DFT results

- Pt3Zn5 (Cmmm): DFT-PBEsol resistivity at 300 K 9.7 μΩ cm
- BaCu2GaS4 (I-42m): DFT-r2SCAN (remark: doubtful) resistivity at 300 K 144.7 μΩ cm
- Al$_2$N$_2$TaTi$_3$ (P3m1): DFT-PBEsol resistivity at 300 K 24.1 μΩ cm
- Mo$_3$W (Pm$\bar{3}$n), with the lattice vectors of Ta$_3$W: DFT-PBEsol resistivity at 300 K 27.3 μΩ cm
- Sc4SbS4 (I4/m): DFT-PBEsol resistivity at 300 K 39.3 μΩ cm
- GeLaPt (I4$_1$md): DFT-r2SCAN resistivity at 300 K 123.9 μΩ cm
- AgAu$_2$Mg$_3$ (P4/mmm), with the lattice vectors of Mg$_3$Ir$_2$Ag: DFT-r2SCAN resistivity at 300 K 3.8 μΩ cm
- GeLaRu$_2$Si (I4mm), with the lattice vectors of LaCo$_2$GeSi: DFT-r2SCAN resistivity at 300 K 19.1 μΩ cm
- ZrTiN2 (Pmma): DFT-PBEsol resistivity at 300 K 22.9 μΩ cm
- CuMg$_2$Pt (Fm$\bar{3}$m): DFT-PBEsol resistivity at 300 K 6.2 μΩ cm
- N$_3$TaVZr (P$\bar{6}$): DFT-r2SCAN resistivity at 300 K 56.0 μΩ cm
- AgIr$_2$Y$_2$ (Immm): DFT-r2SCAN resistivity at 300 K 28.1 μΩ cm
- C$_2$NbTa$_2$V (Pm): DFT-r2SCAN resistivity at 300 K 22.2 μΩ cm
- CuGaZn (P$\bar{6}$2m): DFT-r2SCAN resistivity at 300 K 11.8 μΩ cm
- AlBaSrZn (R3m): DFT-PBEsol resistivity at 300 K 122.5 μΩ cm
- TiV5W2 (I4/mmm): DFT-PBEsol resistivity at 300 K 20.3 μΩ cm
- AuCuSn (I4mm): DFT-PBEsol resistivity at 300 K 13.1 μΩ cm
- Ag$_5$CdSr (I$\bar{4}$m2): DFT-r2SCAN resistivity at 300 K 11.7 μΩ cm
- CHf$_4$N (I$\bar{4}$m2): DFT-PBEsol resistivity at 300 K 25.0 μΩ cm
- NbTaW2Si2 (Fmm2), on the lattice of HfTaW2Si2: DFT-r2SCAN resistivity at 300 K 61.0 μΩ cm
- delafossite CoO$_2$Pd (R$\bar{3}$m), uniaxial [0001] strain of +1.5%, laterally clamped: DFT-PBEsol resistivity at 300 K 4.9 μΩ cm [observed: CoO2Pd (delafossite 3R, R-3m): resistivity = 3.1 μΩ cm (in the basal plane, 295 K, four-wire transport on focused-ion-beam-patterned crystal)]
- dicopper antimonide (P4/nmm): DFT-PBEsol resistivity at 300 K 9.0 μΩ cm
- Ti2MoAl2 (C2/m): DFT-PBEsol resistivity at 300 K 49.1 μΩ cm
- B$_3$Os$_2$ (P6$_3$/mmc): DFT-r2SCAN resistivity at 300 K 9.9 μΩ cm
- AgAl$_3$Ge$_2$Y$_3$ (P$\bar{6}$2m): DFT-PBEsol resistivity at 300 K 55.5 μΩ cm
- Hf3NbCN3 (P3m1), on the lattice of Hf3ZrCN3: DFT-r2SCAN resistivity at 300 K 88.6 μΩ cm
- BRh$_6$Ti$_2$ (Fm$\bar{3}$m): DFT-r2SCAN resistivity at 300 K 17.6 μΩ cm
- RuTa$_3$W$_2$ (P3m1): DFT-r2SCAN resistivity at 300 K 9.3 μΩ cm
- Y4AgGa (P4/mmm): DFT-PBEsol resistivity at 300 K 136.8 μΩ cm
- body-centered cubic molybdenum, +1% [110] uniaxial strain: DFT-r2SCAN resistivity at 300 K 5.5 μΩ cm [observed: unstrained Mo (Im-3m): resistivity = 5 μΩ cm (bulk)]
- Lu$_2$P$_4$ScZr (P2/m): DFT-PBEsol resistivity at 300 K 15.2 μΩ cm
- LaYPtRh (Amm2): DFT-PBEsol resistivity at 300 K 19.8 μΩ cm